Calculated properties

crystal & symmetry & system & method & remark & result & experiment \\
\hline
Zr5TaIr2 & P-4m2 & - & DFT-PBEsol & - & density of states within about 0.4 eV of the Fermi level 1.069 states/eV per atom; energy of mixing from Zr3Ir and Ta3Ir in the Pm-3n structure 26.20 meV/atom & - \\
NiAg₂Al₅ & No. 160 & (112̄0) surface plane, 4.3 Å thick film & DFT-r2SCAN & - & spin polarisation near the Fermi level -1.86 %; largest spin moment on one atom 0.599 μB & - \\
MoSn₂O₆ & No. 136 & F substitutional on O (FO) (site 1 of 2), 1-in-24 replacement & HSE12s & - & computed widest gap near the Fermi level 1.735 eV; computed gap between filled and empty levels 1.735 eV; net spin moment of the cell 9 μB; largest spin moment on one atom 1.942 μB & - \\
SrMgSn & No. 62 & (100) surface plane, 8.1 Å thick film & DFT-r2SCAN & - & surface energy 0.99 J/m2 & - \\
Nb3MoCu2Al6 & P3m1 & - & DFT-r2SCAN & - & density of states within about 0.4 eV of the Fermi level 0.308 states/eV per atom; energy of mixing from Nb2CuAl3 and Mo2CuAl3 in the P63/mmc structure -11.13 meV/atom & - \\
rutile GeO₂ & - & B substitutional on Ge (BGe), B doping level: 6.25% & DFT-PBEsol & doubtful: the moment doesn't fit the electron count, so bands are partly filled on this k-mesh & computed widest gap near the Fermi level 1.623 eV; computed gap between filled and empty levels 0.000 eV & undoped GeO2 (rutile, P42/mnm): band gap 4.68 eV (10 K, optical absorption) \\
Fe₃Pd₅ & No. 123 & - & EAM (force field) & - & shear modulus (Hill average) 55.48 GPa; Young's modulus (Hill average) 151.1 GPa; elastic constant C11 277.2 GPa; elastic constant C12 117.3 GPa; elastic constant C13 162.2 GPa; elastic constant C33 203.3 GPa & - \\
ScIn₂CrO₆ & No. 146 & Sn substitutional on In (SnIn) (site 2 of 2), 1-in-8 replacement & DFT-PBEsol & - & substitution energy 0.99 eV & - \\